First-principles data

[hybrid DFT (HSE06)] InCl₃ [#193]: calculated band gap = 4.65 eV
[GW (G0W0 from r2SCAN)] CsSb(CO₃)F₂ [#2]: calculated band gap = 7.06 eV
[DD-r2SCANH with spin-orbit coupling] Tl₂SnP₂S₆ [#147]: calculated band gap = 1.30 eV
[r2SCAN+rVV10] La4H9 [I4/mmm]: calculated band gap = 0.00 eV
[DFT (r2SCAN)] CaLa₂O₃Te [#12]: calculated band gap = 2.52 eV
[DFT (r2SCAN)] MgZnAl [#189]: calculated band gap = 0.00 eV
[hybrid DFT (HSE06)] HBO2 [Pmn21]: calculated band gap = 7.89 eV
[DFT (r2SCAN)] AuSnBi [#216]: calculated band gap = 0.00 eV
[hybrid DFT (HSE06)] LiTcN₂ [#194]: calculated band gap = 0.80 eV
[hybrid DFT (HSE06)] TlGeCl₃ [#161]: calculated band gap = 4.10 eV
[DFT (r2SCAN)] Ta₃Ir₃ZnSb₂ [#44]: calculated band gap = 0.78 eV
[hybrid DFT (HSE06)] RbZn2AsTe [Pnma]: calculated band gap = 1.44 eV
[r2SCAN+rVV10] AgMgAlCl₆ [#149]: calculated band gap = 4.11 eV
[hybrid DFT (HSE06)] TlBr [#63]: calculated band gap = 2.69 eV [measured: TlBr (Pm-3m): band gap 2.68 eV]
[r2SCAN+rVV10] Na₂LiAgTe₂ [#72]: calculated band gap = 1.95 eV
[hybrid DFT (HSE06)] MgZn2O3 [P-3m1]: calculated band gap = 3.74 eV [measured: MgZn2O3 (alloy, P63mc): band gap 3.99 eV (film, optical transmission)]